DFT results

* Ag4SrBaGe2Si2 (Amm2, no. 38): r2SCAN+rVV10 electronic density of states near the Fermi level (within about 0.4 eV) 0.329 states/eV per atom, alloy formation enthalpy from the I4mm parent compounds SrAg2GeSi and BaAg2GeSi 5.341 meV/atom
* WRhO4 (Cmmm), on the lattice of WCrO4: HSE06 hybrid DFT electronic density of states near the Fermi level (within about 0.4 eV) 0.119 states/eV per atom
* Ni2YGeSb (Fmm2, no. 42): r2SCAN meta-GGA electronic density of states near the Fermi level (within about 0.4 eV) 0.517 states/eV per atom, highest zone-center phonon frequency of the computed cell 263.4 cm^-1
* Sn3Rh4Nb4Sb (P-43m, no. 215), +1% biaxial strain in the (111) plane, other dimensions held: HSE03 electronic density of states near the Fermi level (within about 0.4 eV) 0.792 states/eV per atom, elastic strain energy 4.702 meV/atom, average of the two in-plane principal stresses (tension taken as positive) 3.770 GPa
* V (vanadium) (Im-3m, no. 229): HSE06 hybrid DFT electronic density of states near the Fermi level (within about 0.4 eV) 1.284 states/eV per atom
* SnGe7C4 (P3m1, no. 156), -0.5% uniaxial strain along [11-20]: MS-B86bl electronic density of states near the Fermi level (within about 0.4 eV) 0.145 states/eV per atom
* FeC2N2S2 (C2/m, no. 12): rVV10 (remark: not the ground state) electronic density of states near the Fermi level (within about 0.4 eV) 0.425 states/eV per atom, near-EF spin polarization -73.68 %, maximum local spin moment 3.235 μB; vs expt.: ordered moment 4.95 μB (for Fe, 10 K, neutron powder diffraction)
* Rh2Zr2ZnMg (Imma, no. 74): r2SCAN+rVV10 electronic density of states near the Fermi level (within about 0.4 eV) 0.583 states/eV per atom, alloy formation enthalpy from the P4/nmm parent compounds MgZrRh and ZnZrRh 6.389 meV/atom
* Ag6CuNiIn4 (Cm): vdW-DF3-opt2 (remark: doubtful) electronic density of states near the Fermi level (within about 0.4 eV) 0.345 states/eV per atom
* GaAlCu4S6 (Cm, no. 8), +2.4% biaxial strain in the (001) plane: DFT-LDA electronic density of states near the Fermi level (within about 0.4 eV) 0.530 states/eV per atom
* ZnInAl3 (Cm): HSEsol electronic density of states near the Fermi level (within about 0.4 eV) 0.344 states/eV per atom
* Sn3BiSbSe6 (P312): DFT (PBEsol) electronic density of states near the Fermi level (within about 0.4 eV) 0.169 states/eV per atom, VRH shear modulus G 18.75 GPa, Hill Young's modulus EH 48.88 GPa, highest zone-center phonon frequency of the computed cell 163.7 cm^-1, isotropic Poisson ratio (VRH) 0.303, polycrystalline longitudinal sound velocity 3.273 km s⁻¹
* BaSrAu4Ag2Zn4 (C2/m): r2SCAN meta-GGA electronic density of states near the Fermi level (within about 0.4 eV) 0.354 states/eV per atom
* CrVZr2 (R-3m, no. 166), on the lattice of Zr2VMo: r2SCAN meta-GGA electronic density of states near the Fermi level (within about 0.4 eV) 0.958 states/eV per atom, near-EF spin polarization -37.67 %, highest zone-center phonon frequency of the computed cell 205.4 cm^-1, maximum local spin moment 3.147 μB
* Ti4S3O3 (C2): MS-PBEl (remark: doubtful: the cells may be in different spin or electronic states, so their differences needn't come from the stated change) electronic density of states near the Fermi level (within about 0.4 eV) 0.520 states/eV per atom
* InY3Mg2 (P-3m1, no. 164): DFT (PBEsol) electronic density of states near the Fermi level (within about 0.4 eV) 0.867 states/eV per atom, VRH shear modulus G 29.39 GPa, Hill Young's modulus EH 74.13 GPa, elastic constant C11 108.9 GPa, elastic constant C12 31.22 GPa, elastic constant C13 16.33 GPa
* PbSnGe3Si3 (Pm, no. 6): r2SCAN meta-GGA electronic density of states near the Fermi level (within about 0.4 eV) 0.061 states/eV per atom, highest zone-center phonon frequency of the computed cell 393.6 cm^-1, alloy formation enthalpy from the Pm parent compounds Sn2Ge3Si3 and Pb2Ge3Si3 -0.637 meV/atom
* GaAlY6Se4 (C2/m, no. 12), +1.5% biaxial strain in the (001) plane: DFT-LDA electronic density of states near the Fermi level (within about 0.4 eV) 0.303 states/eV per atom, elastic strain energy 3.760 meV/atom, average of the two in-plane principal stresses (tension taken as positive) 1.680 GPa
* TiZrN2 (C2/m, no. 12): HSE06 hybrid DFT electronic density of states near the Fermi level (within about 0.4 eV) 0.347 states/eV per atom, highest zone-center phonon frequency of the computed cell 630.8 cm^-1
* Al2Ag3Sr (P6/mmm, no. 191): r2SCAN meta-GGA (remark: doubtful) electronic density of states near the Fermi level (within about 0.4 eV) 0.411 states/eV per atom
* Ga3Ti4Si5 (Cm, no. 8): WC electronic density of states near the Fermi level (within about 0.4 eV) 0.441 states/eV per atom
* Rh3W (P63/mmc, no. 194): DFT (PBEsol) electronic density of states near the Fermi level (within about 0.4 eV) 0.695 states/eV per atom
* PbSnRh10 (C2/m, no. 12), +2% uniaxial strain along [100]: r2SCAN meta-GGA electronic density of states near the Fermi level (within about 0.4 eV) 1.200 states/eV per atom, elastic strain energy 3.840 meV/atom, uniaxial normal stress (compression negative) 3.900 GPa
* CdMg3Ge8 (R-3m, no. 166): vdW-DF2 electronic density of states near the Fermi level (within about 0.4 eV) 0.284 states/eV per atom